According to PBEsol, CdSiCSe (P3m1) has a V/N of 19.6 Å³/atom.

At the rSCAN level, Ge3Sn (Fm-3m) shows a V/N of 20.7 Å³/atom.

According to MACE-MPA-0 (machine-learned potential), HfSi2N4 (R3m) (-1% biaxial strain in the (11-20) plane) has a V/N of 10.3 Å³/atom.

At the PBE level, AlBP2 (R3m) shows a V/N of 16.1 Å³/atom.

At the vdW-DF-C09 level, ReSnS4 (P-6m2) shows a V/N of 19.4 Å³/atom.

At the PBE level, NiS (nickel monosulfide) (Fm-3m) shows a V/N of 13.3 Å³/atom. Experimentally, NiS (R3m) has a volume of 13.96 Å³/atom (diffraction).

According to PBE, Al3GaP2As2 (Pm) has a V/N of 22.2 Å³/atom.

According to r²SCAN, HfGeO4 (hafnium germanate) (R-3m) has a V/N of 9.9 Å³/atom. Measurements on HfGeO4 (I41/a) find a volume of 10.34 Å³/atom (diffraction).

At the PBE level, NiCo2Si6 (Cmmm) shows a V/N of 12.9 Å³/atom.

At the rVV10 level, HfSiCSn (P3m1) shows a V/N of 18.4 Å³/atom.

According to PBEsol+D3(BJ), Al2InBP4 (P3m1) has a V/N of 18.9 Å³/atom.

According to PBE, cubic calcium ruthenium trioxide (Pm-3m) has a V/N of 12.0 Å³/atom. Measurements on CaRuO3 (Pnma) find a volume of 11.29 Å³/atom (diffraction).

According to r²SCAN, NaRbH2 (P4/mmm) has a V/N of 21.4 Å³/atom.

According to LDA, In3AlB2N6 (Cm) has a V/N of 11.8 Å³/atom.

At the r²SCAN level, rutile tungsten(IV) oxide (P42/mnm) shows a V/N of 11.1 Å³/atom. In experiments on WO2 (P21/c), the volume is 11.09 Å³/atom (diffraction).

At the PBEsol level, P2Se5 (diphosphorus pentaselenide) (Fdd2) shows a V/N of 28.1 Å³/atom. Experimentally, P2Se5 (P21/c) has a volume of 26.97 Å³/atom (295 K, diffraction).

According to MACE-MPA-0 (machine-learned potential), rock-salt magnesium telluride (at p = 3 GPa) has a V/N of 25.2 Å³/atom. When MgTe (P63mc) at ambient pressure is measured, the volume is 32.42 Å³/atom (diffraction).

At the PET-OMat-S (machine-learned potential) level, Ni2GeSi (P21) shows a V/N of 12.3 Å³/atom.

According to PBE+D3(BJ), β-indium(II) selenide (P63/mmc) has a V/N of 29.5 Å³/atom.

At the PBEsol level, AlLu4LiS8 (F-43m) shows a V/N of 22.1 Å³/atom.

According to PBEsol, Ru6MoTi (P-6m2) (under biaxial strain of +0.8% in the (11-20) plane) has a V/N of 13.9 Å³/atom.

At the PBEsol level, Ga3NPAs (P3m1) shows a V/N of 17.9 Å³/atom.

According to SevenNet-l3i5 (machine-learned potential), In4GaSbAs4 (I4mm) has a V/N of 24.7 Å³/atom.

At the rev-vdW-DF2 level, MoSn3Se4Te4 (P3m1) shows a V/N of 26.7 Å³/atom.

At the PBEsol level, VZr3Hf2N6 (C2) (under uniaxial strain of -3% in the [010] direction) shows a V/N of 11.0 Å³/atom.

At the GFN1-xTB (tight binding) level, GeSi2 (C2/m) shows a V/N of 22.7 Å³/atom.

At the PET-MAD-S 1.6 (machine-learned potential) level, Nb5Si3 (P63/mcm) (-2% biaxial strain in the (11-20) plane) shows a V/N of 15.8 Å³/atom. Experimentally, unstrained Nb5Si3 (I4/mcm) has a volume of 15.91 Å³/atom (diffraction).

According to PET-MAD-S 1.6 (machine-learned potential), zinc-blende SiGe (F-43m) (under biaxial strain of +1.6% in the (110) plane) has a V/N of 21.9 Å³/atom.

According to PBE+D3(BJ), TaBiBr8 (P2/m) has a V/N of 32.0 Å³/atom.

According to GFN1-xTB (tight binding), SnSi7C8 (P3m1) has a V/N of 11.5 Å³/atom.

At the PBE level, bismuthinite (bismuth trisulfide) (Pnma) shows a V/N of 26.6 Å³/atom. As measured, it has a volume of 25.36 Å³/atom (diffraction).

According to PET-OMat-S+D3(BJ) (machine-learned potential), TiGeC2 (P63mc) (under biaxial strain of -0.8% in the (0001) plane) has a V/N of 12.4 Å³/atom.